compound, space group, case, experiment, method, remark, result
trigonal ordered Si0.5Ge0.5, P3m1, -, "Si0.5Ge0.5 (diamond-type random alloy, Fd-3m): highest zone-centre phonon 490 cm⁻¹ (film, 300 K, Raman scattering)", Tersoff (force field), without LO-TO splitting, highest zone-center phonon frequency 515 cm-1
inverse spinel Ga2MgO4, Imma, -, -, PBEsol+D3, doubtful: it includes the strain energy of another functional's geometry, formation energy -2.32 eV/atom
tetragonal MnSr2O4, I4/mmm, +1.12% shear strain between [100] and [001], -, DFT (LDA), -, mean distance to the nearest neighbour 2.047 Å; shortest distance from O to its first shell of neighbours 1.855 Å; longest distance from O to its first shell of neighbours 1.929 Å
orthorhombic IrVNbHfO8, Pmmm, -, -, DFT-PBEsol, -, density of states within about 0.4 eV of the Fermi level 0.451 states/eV per atom; spin polarisation near the Fermi level 48.53 %; largest spin moment on one atom 0.991 μB
hexagonal BN, P6_3/mmc, started as NiAs type, -, DFT-PBEsol, doubtful: it includes the strain energy of another functional's geometry, energy relative to the wurtzite structure 1688 meV/atom
Sr2SnS4, Ama2, -1% uniaxial strain along [100], -, DFT-r2SCAN, -, "energy relative to the unstrained cell 0.358 meV/atom; uniaxial stress, positive in tension -0.389 GPa"
TiCoCu2, P4mm, -, -, MACE-MPA-0 (machine-learned potential), -, shear modulus (Hill average) 39.28 GPa; Young's modulus (Hill average) 108.8 GPa; elastic constant C11 176.3 GPa; elastic constant C12 164.9 GPa; elastic constant C13 127.1 GPa; elastic constant C33 235.7 GPa
monoclinic Sn2Ca2Se3Te3, Cm, -, -, DFT-PBEsol, -, lattice constant a 16.50 Å; lattice constant b 5.112 Å; lattice constant c 7.060 Å; density 5.278 g/cm³; mean distance to the nearest neighbour 2.814 Å; β of the conventional cell 97.81 °
triclinic Mn2CuLiO4, P-1, -, -, DFT-PBE, -, net magnetic moment 1.00 μB/atom
rhombohedral HfPbLa2O6, R-3, at 3 GPa, -, rev-vdW-DF2, -, calculated smallest direct gap 2.503 eV
tetragonal Pb3S2Te, I4/mmm, -, -, DFT (LDA), -, formation energy -0.47 eV/atom
SnSiO4, C2, +3% biaxial strain in the (100) plane, -, DFT-PBE, -, calculated band gap 2.73 eV
CuPt-ordered In0.5Ga0.5Sb, -, -2% biaxial strain in the (11-20) plane, -, DFT-PBEsol, -, volume 30.8 Å³/atom
wurtzite InSb, P63mc, +0.75% shear strain between [0001] and [11-20], "unstrained InSb (F-43m): highest zone-centre phonon 179.5 cm⁻¹ (300 K, THz-TDS and far-FTIR reflectivity)", PBE+D3(BJ), without LO-TO splitting, highest zone-center phonon frequency 178 cm-1
HfS2, -, "sheet, on the lattice of TiS2", -, DFT-PBE, -, electron affinity 5.40 eV
orthorhombic GeSi2O6, C222, -, -, HSE06@PBE, -, calculated band gap 6.55 eV
rhombohedral IrRuSi4, R-3m, -, -, DFT-PBE, doubtful, density of states within about 0.2 eV of the Fermi level 0.551 states/eV per atom
orthorhombic Mo2TaTi, Imm2, "+3% biaxial strain in the (100) plane, other dimensions held", -, SevenNet-0 (machine-learned potential), -, "energy relative to the unstrained cell 36.67 meV/atom; mean in-plane stress, positive in tension 11.11 GPa"
orthorhombic BiLi2SbO4, Pmma, -, -, SevenNet-l3i5 (machine-learned potential), -, volume 13.8 Å³/atom
monoclinic ordered Ta0.5Nb0.5C, Pm, -, -, DFT-r2SCAN, -, density 10.23 g/cm³; mean distance to the nearest neighbour 2.154 Å; lattice constant a 5.175 Å; lattice constant b 3.018 Å; lattice constant c 9.287 Å; β of the conventional cell 90.10 °
PtIrSi2, Pmn21, +1% biaxial strain in the (001) plane, -, DFT-PBEsol, -, lattice constant a 3.578 Å; lattice constant b 5.482 Å; lattice constant c 5.978 Å; density 12.56 g/cm³; mean distance to the nearest neighbour 2.408 Å; shortest distance from Pt to its first shell of neighbours 2.407 Å
monoclinic V2PtP2Br2, C2/m, -, -, WC, -, density of states within about 0.2 eV of the Fermi level 0.517 states/eV per atom
orthorhombic Cd3Pb2S4Se, Imm2, -, -, DFT-PBEsol, -, formation energy -0.46 eV/atom
1T-SnSe2, P-3m1, -2% uniaxial strain along [1-100], "unstrained SnSe2 (1T layered hexagonal (trigonal), P-3m1): band gap 1.0 eV (optical absorption)", HSE06@PBE, -, calculated band gap 0.83 eV
monoclinic Cr2Sb2Fe2O9, P2_1/c, -, -, DFT-r2SCAN, -, largest spin moment on one atom 3.970 μB
HgZn5Te6, Cm, -1% biaxial strain in the (100) plane, -, DFT-r2SCAN, -, lattice constant a 7.607 Å; lattice constant b 12.99 Å; lattice constant c 7.502 Å; density 6.132 g/cm³; mean distance to the nearest neighbour 2.643 Å; shortest distance from Te to its first shell of neighbours 2.617 Å
orthorhombic SbTaO4, Cmmm, -, -, DFT-PBEsol, without LO-TO splitting, highest zone-center phonon frequency 718 cm-1
Al2AsSb, R3m, -0.75% biaxial strain in the (0001) plane, -, PBE+D3(BJ), -, volume 25.5 Å³/atom
monoclinic ordered RuCl1.5Br1.5, Pm, +1% biaxial strain in the (001) plane, -, PBE+D3(BJ), -, longest distance from Ru to its first shell of neighbours 2.499 Å; strain normal to the (001) plane -0.643 %
rhombohedral In5Cl9, R-3c, -2.4% biaxial strain in the (0001) plane, -, DFT-HSE06, "doubtful: the k-points may have missed a band edge, or a crossing of bands", calculated band gap 3.66 eV
trigonal ReTaS2Se2, P3m1, -, -, DFT (LDA), -, density of states within about 0.2 eV of the Fermi level 0.736 states/eV per atom; largest spin moment on one atom 0.000 μB
monoclinic Ge7Si5, Cm, -, -, DFT-PBEsol, -, volume 21.7 Å³/atom